DFT results

[r2SCAN meta-GGA] Nb3Rh3Pt2 in Pmmm: reflectance at 450 nm = 62 %, reflectance at 550 nm = 65 %, reflectance at 633 nm = 65 %, reflectance at 650 nm = 66 %
[r2SCAN meta-GGA] La3CuO6 (lanthanum copper oxide) in P2/m: hull distance = 2 meV/atom, cohesive energy = 6.25 eV per atom, crystal density = 6.44 g cm⁻³
[r2SCAN meta-GGA] Sr4Sb2O9 in P21/c: E(VB) − E(VB−1) = 0.00 eV
[r2SCAN meta-GGA] Ta-Cr-Mn compound Ta4CrMn in P4/mmm: Ta 5d contribution to N(EF) in states per eV per Ta atom = 0.43, Cr 3d contribution to N(EF) in states per eV per Cr atom = 0.98, Mn 3d contribution to N(EF) in states per eV per Mn atom = 0.39
[r2SCAN meta-GGA] CePtSi2 (cerium platinum silicide) in Cmcm: number of electrons in occupied 3p states per Si atom = 2.8, barycentre of the filled part of the Si 3p band referenced to the Fermi energy = -3.69 eV
[r2SCAN meta-GGA] Ir4ZnB3 (iridium zinc boride) in Pmmm: imaginary part of the dielectric constant due to interband transitions at 3 eV = 15, imaginary part of the dielectric constant due to interband transitions at 5 eV = 12
[r2SCAN meta-GGA] Nb12InSb3 in Pmmm: E_f = -0.3 eV per atom
[r2SCAN meta-GGA] Fe8Co2Ge (iron cobalt germanide) in C2/m (remark: metallic, and in good metals electrons carry most of the heat): ratio of bulk modulus to shear modulus = 2.23, longitudinal speed of sound = 5.75 km/s, shear sound velocity = 3.05 km/s, average sound velocity = 3.40 km/s, Debye temperature = 445 K, minimum lattice thermal conductivity = 1.3 W/(m K)
[r2SCAN meta-GGA] RbSrOs2O8 (rubidium strontium osmium oxide) in C2/m: local magnetic moment on Os = 0.13 μB
[r2SCAN with spin–orbit coupling] YPSe4 in P21/c: spin-splitting energy ΔE (VB) = 0.00 meV, k-linear spin-splitting coefficient of the valence band = 0.00 eV Å, conduction-band spin splitting = 0.00 meV, conduction-band spin-splitting coefficient α = 0.00 eV Å
[r2SCAN meta-GGA] La21Mn8Sn7C12 in Fm-3m: volume per atom = 24 Å³ per atom; vs experiment: volume 24.45 Å³/atom (295 K, diffraction)
[r2SCAN+U] Fe2TiO5 (iron titanium oxide) in P1: total magnetic moment per atom = 0.3 μB/atom